Simulation summary

KZn4P3 (R-3m) was studied in DD-r2SCANH with spin-orbit coupling, where its theoretical energy gap equals 1.28 eV.

Sc2ZrN3 (C2/m) was studied in r2SCAN, for the best-conducting or the mean polarisation, where its energy of the first plasmon for the polarisation of highest conductivity or averaged over polarisations equals 2.03 eV.

Hf4NiIr (I422) was studied in DFT-r2SCAN (remark: the magnetic order is undecided), where its highest magnetic moment on any atom equals 0.08 μ_B, its saturation magnetization equals 0.05 T and its magnitude of the spin polarization at the Fermi level equals 5 %.

Within the bands' velocities (r2SCAN, with PBEsol's spin-orbit correction), Zr12Tl3Sn (Im-3m) (spin-orbit: if heavy) is found to have an unscreened plasma frequency (r2SCAN, spin-orbit corrected where applicable) of 3.45 eV.

Within r2SCAN, Reuss's bound at 300 K, GdRhTe (F-43m) is found to have a r2SCAN Reuss-averaged bulk modulus at 300 K of 98.8 GPa.

Within DFT-r2SCAN, Ca3Pt7Si4 (C2/m) is found to have a width of the energy window where the principal components of Re ε differ in sign of 0.00 eV, a C* of 3, a CIELAB L* of 75, an a* value of 3, a CIELAB b* of 0.0 and a lowest of the three principal plasma energies of 2.57 eV.

Nd2Pt4Al3 (Cmce) was studied in phonons alone in r2SCAN, at 300 K, where its mean free path of conduction electrons at 300 K with the r2SCAN meta-GGA equals 3.3 nm.

As measured, Te (P3121) has a volume of 33.99 Å³/atom (diffraction). trigonal Te (P3121) was studied in r2SCAN+rVV10, where its average volume per atom equals 34.2 Å³ per atom.

Within r2SCANh, of the electrons alone, at long wavelengths, Ca2ZrO4 (P4122) is found to have a refractive index anisotropy (Δn) of 0.009 and an index of refraction of 1.836.

NdPd4As2 (P42/mnm) was studied in r2SCAN, for the best-conducting or the mean polarisation (remark: above a zero of ε1 at 2.93 eV that is too damped to count), where its energy of the first plasmon for the polarisation of highest conductivity or averaged over polarisations equals 14.00 eV.

B6O (boron suboxide) (R-3m) (temperature: 300) was studied in Boltzmann equation in r2SCAN, where its average lattice thermal conductivity at 300 K (r2SCAN) equals 246.93 W m⁻¹ K⁻¹, its smallest principal value of the lattice thermal conductivity tensor at 300 K from the Boltzmann transport equation with r²SCAN equals 199.71 W m⁻¹ K⁻¹, its max-to-min anisotropy ratio of the phonon thermal conductivity at 300 K from r²SCAN BTE calculations equals 1.35, its mean phonon Γ/ω at 300 K (r2SCAN BTE) equals 0.10 % and its ratio of coherence conductivity κ_c to total lattice thermal conductivity κ_L at 300 K (BTE with the r2SCAN functional) equals 0.00 %.

Within DFT-r2SCAN, monoclinic Cr3Se4 is found to have a width of the energy window where the principal components of Re ε differ in sign of 0.00 eV, a C* of 4, a CIELAB L* of 59, an a* value of 3, a CIELAB b* of -3 and a lowest of the three principal plasma energies of 1.39 eV.

Lu2CI2 (R-3m) was studied in G₀W₀@HSE06 with spin-orbit coupling, where its E_inv (G0W0, negative for inverted bands) equals 2.01 eV and its energy margin of the class assignment at the G0W0 level equals 2.01 eV.

CaHf3N4 (P63/mmc) was studied in r2SCAN, from the Fermi surface, where its average plasma frequency ω_p equals 4.63 eV.

Within AMSET without the carriers' screening of phonons (r2SCAN's bands fitted to HSE06's, with spin-orbit coupling), CuCd2GaTe4 (I-42m) is found to have a μ_h (AMSET, 600 K) of 40 cm²/(V s), an AMSET power factor S²σ at optimal hole doping at 600 K of 16.5 μW/(cm K²), a p-type Seebeck coefficient S (10¹⁹ cm⁻³, 600 K, AMSET) of 367 μV K⁻¹, a dimensionless figure of merit at 600 K, optimized over hole concentration, for an assumed phonon thermal conductivity of 0.64, an AMSET-calculated p-type mobility at 600 K along the axis with the second-highest mobility of 38 cm²/(V s) and an intrinsic hole–polar-phonon scattering rate at 600 K of 73.7 per ps.

Within DFT-r2SCAN, a (131)-oriented surface of NdNiGe2 (Cmcm) (non-spin-polarized) is found to have a work function φ of 3.92 eV.